According to DFT (r2SCAN), MnP-type RhGe has a formation energy of -0.56 eV per atom. In the lab, it shows a formation enthalpy of -110 kJ/mol (by direct synthesis calorimetry).
According to HSEsol, Ba2ZnO2Te in P4/mmm has a volume of 21.3 Å³ per atom.